Computed values

Task: estimate the hybrid DFT (HSE06) result for the (101) surface of TaNb4Ge3 in I4/mcm (9.1 Å film).
Answer: work function 4.11 eV

Task: estimate the DFT-PBEsol result for AlB2P2As in I-4m2.
Answer: elastic constant C13 74.10 GPa, elastic constant C33 248.2 GPa, elastic constant C44 98.75 GPa, Poisson's ratio (Hill average) 0.212, Vickers hardness (empirical estimate) 13.30 GPa and longitudinal speed of sound in a polycrystal 8.380 km/s

Q: What does TASK give for MgLaPdSi2(100) surface in I-4m2 (6.3 Å thick film)?
A: The density of states within about 0.2 eV of the Fermi level is 0.544 states/eV per atom.

Task: estimate the DFT-PBEsol result for SrMgPd4Sn2(11-20) surface in R-3m (4.5 Å thick film).
Answer: work function 3.85 eV

Q: What does DFT (LDA) give for a neutral Mg antisite on the Ba site in BaSrMg2Si2 in P4mm (relative to the pure elements, supercell of 24 atoms) (remark: doubtful: it includes the strain energy of another functional's geometry)?
A: The formation energy is 2.04 eV.

Task: estimate the hybrid DFT (HSE06) result for CsRbCd2SbAs in P1.
Answer: lattice constant a 9.583 Å, lattice constant b 9.583 Å, lattice constant c 10.04 Å, density 5.242 g/cm³, mean distance to the nearest neighbour 3.111 Å and mean distance from Rb to its 8 nearest neighbours 3.680 Å

Task: estimate the DFT-PBEsol result for neutral interstitial C in Sn5Ge6C in Cm (relative to the pure elements, supercell of 36 atoms).
Answer: formation energy 1.32 eV

Q: What does DFT (r2SCAN) give for a 2D slab of Mo2VSe5Te?
A: The lattice constant a is 3.363 Å, the lattice constant b is 17.52 Å and the height between the outermost atoms is 3.533 Å.

Q: What does OFR2 give for neutral interstitial O in AgNiTe2 in R-3m (relative to the pure elements, supercell of 28 atoms) (remark: doubtful: it includes the strain energy of another functional's geometry)?
A: The formation energy is -0.95 eV.

Task: estimate the DFT (LDA) result for a neutral Sn-on-S antisite (site 3 of 3) in Pb4SnS3Se2 in Imm2 (30-atom cell).
Answer: calculated gap between filled and empty levels 0.000 eV

Q: What does PBE0+SOC give for Zr replacing Hf in HfRh3B in Pm-3m (1 out of 7)?
A: The calculated widest gap near the Fermi level is 0.676 eV and the calculated gap between filled and empty levels is 0.676 eV.

Task: estimate the DFT (r2SCAN) result for Hf replacing La (8-fold site) in La4CuO7 in C2/m (1 out of 12).
Answer: lattice constant a 13.00 Å, lattice constant b 4.084 Å, lattice constant c 9.302 Å, mean distance from the doped site to its 8 nearest neighbours 2.561 Å and change in volume per atom -0.438 %

Task: estimate the DFT-PBEsol result for Mn4NiAuN2 in P-6m2.
Answer: elastic constant C13 154.5 GPa, elastic constant C33 332.6 GPa, elastic constant C44 90.62 GPa, largest spin moment on one atom 2.223 μB, Poisson's ratio (Hill average) 0.317 and longitudinal speed of sound in a polycrystal 5.924 km/s

Q: What does SevenNet-0 (machine-learned potential) give for Sr2Ca3Bi2O2 in P-4m2?
A: The shear modulus (Hill average) is 19.07 GPa, the Young's modulus (Hill average) is 50.01 GPa, the highest zone-centre vibration of the computed cell is 358.8 cm⁻¹, the energy of mixing from Sr5Bi2O2 and Ca5Bi2O2 in the P4/mmm structure is 3.261 meV/atom, the Poisson's ratio (Hill average) is 0.311 and the longitudinal speed of sound in a polycrystal is 3.685 km/s.

Task: estimate the DFT (r2SCAN) result for a neutral K antisite on the Ac site in KAcCl4 in P4/mmm (24-atom simulation cell).
Answer: mean outward shift of the defect site's first shell of neighbours 0.167 Å and largest shift of a host atom 0.168 Å

Task: estimate the DFT (LDA) result for Zr4FeNiAs2 in Pm.
Answer: density of states within about 0.4 eV of the Fermi level 0.817 states/eV per atom

In the lab, MgZn2O3 (alloy, P63mc) shows a band gap of 3.99 eV (film, optical transmission).
Task: estimate the hybrid DFT (HSE06) result for MgZn2O3(010) surface in Cc (14.5 Å thick film).
Answer: calculated band gap 3.32 eV

Q: What does DFT-PBEsol give for ordered GaAs0.5Sb0.5(100) surface in P21 (11.4 Å thick film)?
A: The work function is 4.52 eV.

Q: What does hybrid DFT (HSE06) give for Ga replacing Zn in barium zinc diphosphate in P-1 (1 out of 4)?
A: The lattice constant a is 5.400 Å, the lattice constant b is 7.482 Å, the lattice constant c is 7.613 Å, the mean distance from the doped site to its 5 nearest neighbours is 2.157 Å and the change in volume per atom is 1.142 %.

Task: estimate the r2SCAN+rVV10 result for MoVPt2Se8 in P2 (remark: doubtful).
Answer: mean spacing of the layers 5.973 Å

Task: estimate the MACE-MPA-0 (machine-learned potential) result for a neutral Sb vacancy defect (site 1 of 2) in Sc6AsP2Sb3 in C2/m (relative to the pure elements, supercell of 36 atoms).
Answer: formation energy 1.84 eV

Task: estimate the hybrid DFT (HSE06) result for Mg2SnSiN4 in P2221.
Answer: calculated widest gap near the Fermi level 3.299 eV and calculated gap between filled and empty levels 3.299 eV

Task: estimate the r2SCAN+SOC result for Ag substituting for Pt in Hf6PtGe2 in P31m (1 in 6).
Answer: density of states within about 0.4 eV of the Fermi level 0.775 states/eV per atom

Q: What does HSE12 give for Se substituting for Ga in zinc-blende GaP in F-43m (6.25% Se)?
A: The calculated gap between filled and empty levels is 0.817 eV, the net spin moment of the cell is 1 μB and the largest spin moment on one atom is 0.269 μB.